Calculated properties

* niobium (Im-3m): DFT-PBEsol bulk modulus 183 GPa; vs measured: bulk modulus 170.2 GPa (300 K)
* Ti3Ru2Al (P4/mmm): PET-OMat-S (machine-learned potential) bulk modulus 164 GPa
* vanadium (Im-3m), at 6 GPa: DFT-PBEsol bulk modulus 220 GPa; vs measured: V (Im-3m) at ambient pressure: bulk modulus 162 GPa
* auricupride (AuCu3): DFT-PBEsol bulk modulus 175 GPa; vs measured: bulk modulus 152 GPa
* Cr3Si-type V3Pt: PET-OMAD-S (machine-learned potential) bulk modulus 221 GPa
* ScPt (R-3m): DFT-PBEsol bulk modulus 152 GPa
* chalcopyrite silver gallium telluride: DFT-PBEsol bulk modulus 49 GPa; vs measured: bulk modulus 41.21 GPa (powder)
* SnGe (F-43m): DFT-PBEsol bulk modulus 53 GPa
* NiSe2 (Pa-3): DFT-PBEsol bulk modulus 111 GPa
* chalcopyrite lithium aluminum telluride: PET-OMAD-S (machine-learned potential) bulk modulus 29 GPa
* Mo2CSi (Pmm2): DFT-PBEsol bulk modulus 251 GPa
* rock-salt lanthanum monoselenide: DFT-PBE bulk modulus 70 GPa; vs measured: bulk modulus 74 GPa
* GaAl2NP2 (P3m1): DFT-PBEsol bulk modulus 103 GPa
* NiAgCu2 (I4/mmm): MACE-MPA-0 (machine-learned potential) bulk modulus 130 GPa
* B1 lead sulfide: DFT (LDA) bulk modulus 65 GPa; vs measured: bulk modulus 58.6 GPa (galena, single crystal, 298 K, adiabatic)
* face-centered cubic silver: PET-OMAD-S (machine-learned potential) bulk modulus 112 GPa; vs measured: bulk modulus 101 GPa
* HfMoN (P3m1): DFT-PBEsol bulk modulus 240 GPa
* lithium (Fm-3m): DFT-PBE bulk modulus 14 GPa; vs measured: Li (bcc, Im-3m): bulk modulus 11.6 GPa (298 K)
* BaSr2Hg3 (P-3m1): DFT-PBEsol bulk modulus 31 GPa
* Cu3Au-type NbIr3: PET-MAD-S 1.6 (machine-learned potential) bulk modulus 270 GPa
* lithium hydride (Fm-3m), at 5 GPa: DFT-PBEsol bulk modulus 54 GPa; vs measured: LiH (B1 (NaCl type), Fm-3m) at ambient pressure: bulk modulus 34.24 GPa
* AlBP2 (P-4m2): DFT (LDA) bulk modulus 120 GPa
* shandite-type Ni3Pb2Se2: DFT-PBEsol bulk modulus 71 GPa
* w-aluminum nitride, at 15 GPa: DFT-PBEsol bulk modulus 258 GPa; vs measured: AlN (P63mc) at ambient pressure: bulk modulus 211 GPa
* beryllium (P6_3/mmc): DFT-PBEsol bulk modulus 124 GPa; vs measured: bulk modulus 115 GPa (hcp)
* ordered Ta0.5Nb0.5N (P-6m2), 1 + 1 superlattice: PET-OMat-S (machine-learned potential) bulk modulus 332 GPa
* ordered Zr0.5Hf0.5O2 (I4_1/a): DFT-PBEsol bulk modulus 198 GPa
* B2 HfRu: DFT-PBEsol bulk modulus 216 GPa
* sphalerite zinc telluride, -1.5% biaxial strain in the (110) plane: DFT-PBEsol bulk modulus 56 GPa; vs measured: unstrained ZnTe (zincblende, F-43m): bulk modulus 51 GPa
* Pd (Fm-3m): rVV10 bulk modulus 162 GPa; vs measured: bulk modulus 187 GPa (fcc)
* rock-salt lithium bromide, at 10 GPa: PET-OMAD-S (machine-learned potential) bulk modulus 77 GPa; vs measured: LiBr (rocksalt, Fm-3m) at ambient pressure: bulk modulus 23.56 GPa (298 K, isothermal, from compiled elastic constants)
* hexagonal lanthanum chloride: RPBE bulk modulus 29 GPa; vs measured: bulk modulus 30.1 GPa